formula & space group & case & method & bulk modulus [GPa] & experimental value \\
\hline
antiperovskite Lu3InN & - & - & DFT-PBEsol & 104 & - \\
NbAs & P63/mmc & - & PET-MAD-S 1.6 (machine-learned potential) & 143 & NbAs (tetragonal, I41md): bulk modulus = 179.6 GPa (powder, 300 K, high-pressure XRD) \\
Ti2Sn & P63/mmc & - & PET-OMAD-S (machine-learned potential) & 114 & - \\
cassiterite (SnO2) & - & under 1.5 GPa & DFT-PBEsol & 198 & SnO2 (rutile, P42/mnm) at ambient pressure: bulk modulus = 203 GPa \\
InGaN2 & R3m & - & PET-OMAD-S (machine-learned potential) & 148 & - \\
TaW2N3 & P-62m & - & DFT (r2SCAN) & 386 & - \\
rock-salt RbF & - & - & DFT-PBE & 25 & bulk modulus = 26.7 GPa (ultrasonic) \\
TaNbW2 & P4/mmm & - & MACE-MPA-0 (machine-learned potential) & 284 & - \\